First-principles data

Task: estimate the r2SCAN+D3(BJ) result for Ca2FP in Pmmn ((001) biaxial strain, ε = +2%).
Answer: cell volume per atom 21.3 Å^3/atom

Q: What does MS0 give for Ba2F6Sn in Immm?
A: The cell volume per atom is 18.6 Å^3/atom.

Q: What does DFT (PBEsol) give for AlGaInN3 in P3m1 ((11-20) biaxial strain, ε = -2%)?
A: The cell volume per atom is 12.1 Å^3/atom.

Task: estimate the rev-vdW-DF2 result for S3Se3Sn2V in R3.
Answer: cell volume per atom 23.6 Å^3/atom

Q: What does SCAN give for HfAuLi2 in F-43m?
A: The cell volume per atom is 16.2 Å^3/atom.

Q: What does DFT (PBEsol) give for hafnium orthosilicate in P4/nbm?
A: The cell volume per atom is 9.6 Å^3/atom.
In experiments on HfSiO4 (I41/amd), the volume is 10.73 Å³/atom (diffraction).

Q: What does EAM (force field) give for Ti2MoCu in Fm-3m?
A: The cell volume per atom is 15.9 Å^3/atom.

Task: estimate the MACE-MPA-0+D3(BJ) (machine-learned potential) result for Br2I4Li2Te in C2.
Answer: cell volume per atom 32.6 Å^3/atom

Q: What does SevenNet-l3i5 (machine-learned potential) give for HfTaB4 in Pmmm?
A: The cell volume per atom is 9.6 Å^3/atom.

Q: What does r2SCAN meta-GGA give for hcp Al in P63/mmc (-0.8% uniaxial strain along [0001])?
A: The cell volume per atom is 15.9 Å^3/atom.
When unstrained Al (Fm-3m) is measured, the volume is 16.41 Å³/atom (diffraction).

Task: estimate the HISS result for In3NaP2Te2 in P-4m2 ((001) biaxial strain, ε = -1%).
Answer: cell volume per atom 30.5 Å^3/atom

Q: What does SG4 give for Co4La2Nb3Ta in C222?
A: The cell volume per atom is 18.2 Å^3/atom.

Task: estimate the r2SCAN meta-GGA result for Pb2Nb2O7 in Cmc21.
Answer: cell volume per atom 14.3 Å^3/atom

Task: estimate the r2SCAN+rVV10 result for NbNiSn in F-43m.
Answer: cell volume per atom 17.6 Å^3/atom

Q: What does SevenNet-0 (machine-learned potential) give for CdMg3Te4 in Pmm2?
A: The cell volume per atom is 34.9 Å^3/atom.

Task: estimate the r2SCAN+D3(BJ)-ATM result for barium silicofluoride in R-3.
Answer: cell volume per atom 13.3 Å^3/atom
In the lab, BaSiF6 (R-3m) shows a volume of 13.08 Å³/atom (diffraction).

Q: What does WC give for AsAuLaNa in F-43m?
A: The cell volume per atom is 23.3 Å^3/atom.

Task: estimate the DFT (PBEsol) result for chalcopyrite zinc germanium arsenide (under 2 GPa pressure).
Answer: cell volume per atom 21.8 Å^3/atom
In the lab, ZnGeAs2 (I-42d) at ambient pressure shows a volume of 22.40 Å³/atom (diffraction).

Q: What does DFT (PBEsol) give for C5Mo2TaW2 in P3m1?
A: The cell volume per atom is 10.4 Å^3/atom.

Task: estimate the PET-MAD-S 1.6+D3(BJ) (machine-learned potential) result for Br2F2KRb in Cmcm.
Answer: cell volume per atom 24.8 Å^3/atom

Task: estimate the r2SCAN meta-GGA result for Br6CsGeSb in P312.
Answer: cell volume per atom 41.5 Å^3/atom

Task: estimate the r2SCAN+SOC result for CuIr2Ta in I4/mmm ((001) biaxial strain, ε = -1.6%).
Answer: cell volume per atom 14.3 Å^3/atom

Task: estimate the MACE-MPA-0 (machine-learned potential) result for CoTiZn in Cmcm.
Answer: cell volume per atom 13.6 Å^3/atom

Task: estimate the PET-OMAD-S (machine-learned potential) result for pyroxene-type BiGaO3 ((010) biaxial strain, ε = +1.5%).
Answer: cell volume per atom 14.1 Å^3/atom